Computed values

- InAl4P4As (R3m): DFT-HSE06 (remark: without LO-TO splitting) highest phonon wavenumber at q = 0 (without LO–TO splitting) 476 cm^-1
- alpha-quartz GeO2, +1.5% (0001) biaxial strain: DFT-HSE06 mean atomic volume 14.4 Å³ per atom; vs observed: unstrained GeO2 (P3221): volume 13.53 Å³/atom (diffraction)
- BaCaBeSb2 (barium calcium beryllium antimonide) (Cmc21): DFT-r2SCAN mean atomic volume 30.1 Å³ per atom
- SrZrN2 (strontium zirconium nitride) (R-3m), +2.4% (0001) biaxial strain: MACE-MPA-0 (machine-learned potential) strain energy E_s 17.52 meV per atom, direction-averaged in-plane stress σ_ip (positive for tension) 7.553 GPa